DFT results

When Ra3MnSn2O9 (P-3m1) is calculated with HSE06, the calculated least direct gap is 1.90 eV and the calculated band gap with spin-orbit coupling is 1.71 eV.
When K2CaSnSe4 (I-42m) is calculated with HSE06, the calculated least direct gap is 2.95 eV, the calculated band gap with spin-orbit coupling is 2.81 eV and the calculated least direct gap with spin-orbit coupling is 2.81 eV.
When CsSbBr6 (C2/m) is calculated with HSE06, the calculated least direct gap is 1.68 eV, the calculated band gap with spin-orbit coupling is 1.56 eV and the calculated least direct gap with spin-orbit coupling is 1.65 eV.
We ran HSE06 on CsAgC2 (P42/mmc) and found that its calculated least direct gap is 3.46 eV and its calculated band gap with spin-orbit coupling is 3.44 eV.
We ran HSE06 on Ba2YCoO5 (P21) and found that its calculated least direct gap is 3.37 eV.
When C20H16N2 (P21) is calculated with r2SCAN+rVV10, the calculated least direct gap is 2.50 eV.
We ran r2SCAN+rVV10 on Ba3BiP (P21/c) and found that its calculated least direct gap is 0.95 eV and its calculated band gap with spin-orbit coupling is 0.74 eV.
We ran HSE06 on monoclinic perovskite BiMnO3 (C2/c) and found that its calculated least direct gap is 1.71 eV. Experiment gives it a band gap of 0.9 eV (monoclinic distorted perovskite, powder, soft X-ray emission and absorption).
We ran HSE06 on SrNb10SiO19 (P63) and found that its calculated least direct gap is 1.20 eV.
When Tl5AuCl4 (I4/m) is calculated with HSE06, the calculated least direct gap is 0.97 eV, the calculated band gap with spin-orbit coupling is 0.74 eV and the calculated least direct gap with spin-orbit coupling is 0.82 eV.
When BaSrVS4 (P21/m) is calculated with HSE06, the calculated least direct gap is 1.44 eV.
We ran HSE06 on Tl3Ba2PaO6 (C2/m) and found that its calculated least direct gap is 3.06 eV, its calculated band gap with spin-orbit coupling is 2.71 eV and its calculated least direct gap with spin-orbit coupling is 2.90 eV.
When Ca5NbN5 (Pbcm) is calculated with HSE06, the calculated least direct gap is 2.59 eV and the calculated band gap with spin-orbit coupling is 2.52 eV.
When CsLiUF8 (I-4) is calculated with HSE06, the calculated least direct gap is 4.55 eV, the calculated band gap with spin-orbit coupling is 4.08 eV and the calculated least direct gap with spin-orbit coupling is 4.09 eV.
When BaSr3Bi4O12 (P1) is calculated with HSE06, the calculated least direct gap is 1.99 eV, the calculated band gap with spin-orbit coupling is 0.96 eV and the calculated least direct gap with spin-orbit coupling is 1.88 eV.
We ran HSE06 on RaSn3S4 (Pm) and found that its calculated least direct gap is 1.32 eV, its calculated band gap with spin-orbit coupling is 1.27 eV and its calculated least direct gap with spin-orbit coupling is 1.27 eV.
When MnAl2WO8 (Cmmm) is calculated with r2SCAN+U, the calculated least direct gap is 1.44 eV and the calculated band gap with spin-orbit coupling is 1.44 eV.
We ran HSE06 on K(HF)(H2PO4) (P21/c) and found that its calculated least direct gap is 7.79 eV and its calculated band gap with spin-orbit coupling is 7.79 eV.
We ran HSE06 on Yb2SbI (R-3m) and found that its calculated least direct gap is 1.32 eV, its calculated band gap with spin-orbit coupling is 0.63 eV and its calculated least direct gap with spin-orbit coupling is 0.91 eV.
When Pb2Mn(HF2)F8 (P-1) is calculated with HSE06, the calculated least direct gap is 0.32 eV and the calculated band gap with spin-orbit coupling is 0.31 eV.
When galenobismutite (PbBi2S4) is calculated with HSE06, the calculated least direct gap is 1.64 eV, the calculated band gap with spin-orbit coupling is 1.07 eV and the calculated least direct gap with spin-orbit coupling is 1.18 eV.
We ran HSE06 on Pu3Br3Cl5 (P-62m) and found that its calculated least direct gap is 0.19 eV.
We ran HSE06 on Zn3Fe2(SeO3)6 (P21/c) and found that its calculated least direct gap is 3.60 eV.
When TlFeTeO6 (P-31c) is calculated with r2SCAN+U, the calculated least direct gap is 0.95 eV and the calculated band gap with spin-orbit coupling is 0.96 eV.